Formula  Symmetry  System  Functional  Remark  Atomic volume [Å³/atom]  experiment
WTaPd4  P4/mmm  -  EAM (force field)  doubtful: it relaxed to a cell whose proportions differ from the given one's by over 8%  16.1  -
CdHgZn2Se4  P-42m  -  AM05  -  25.5  -
LaY$_2$F$_3$At$_6$  Cm, No. 8  -  HSE06+D3(BJ)  -  29.1  -
BaIr$_2$Co  R3m, No. 160  -  r²SCAN+rVV10  -  22.6  -
SbSI  C2/m, No. 12  -  rVV10  -  31.2  SbSI (Pnma): volume = 29.73 Å³/atom (diffraction)
Ba2Rh2Si3Ge3  C2  -0.75% uniaxial strain along [001]  PET-OMAD-S (machine-learned potential)  -  19.7  -
In$_2$Al$_2$AsBi$_3$  P3m1, No. 156  -  PBEsol  -  32.4  -
AgGa3  P4/mmm  -  HSE06  -  17.8  -
Ta$_3$Co$_2$In$_3$  P-62m, No. 189  -  PBEsol  -  16.7  -
NbRu$_3$Al$_2$  Cmmm, No. 65  -  PET-OMat-S (machine-learned potential)  -  14.5  -
HfZrNiGa$_3$  R3m, No. 160  -  SevenNet-0 (machine-learned potential)  -  16.1  -
NiHf  P21/m  -  r2SCAN  -  16.0  -